[hybrid DFT (HSE06)] HgSiF₆ (R-3, no. 148): calculated direct gap Eg,dir = 5.564 eV, G_VRH = 13.92 GPa, VRH Young's modulus = 33.80 GPa, elastic modulus C11 = 34.45 GPa, elastic modulus C12 = 1.02 GPa, elastic modulus C13 = 18.11 GPa
[DFT (r2SCAN)] Rb₂PdCuF₆ (Fm-3m, no. 225), same cell size and shape as Rb₂PdAgF₆ (remark: doubtful: the cells may be in different spin or electronic states, so their differences needn't come from the stated change): density of states within about 0.2 eV of the Fermi energy = 0.292 states/eV per atom
[r2SCAN+rVV10] Y2NiZnSi2 (Pmm2), at 10 GPa: density of states within about 0.2 eV of the Fermi energy = 0.522 states/eV per atom
[DFT (PBEsol)] ordered Ta₀.₅Nb₀.₅ (P2₁/m, no. 11): νH = 0.373, speed of sound (longitudinal, polycrystalline) = 4.554 km s⁻¹, polycrystalline shear wave velocity = 2.051 km s⁻¹, θD^el = 264.8 K [lab value: Ta0.5Nb0.5 (alloy, Im-3m): Debye temperature 260 K (calorimetric, low-temperature specific heat)]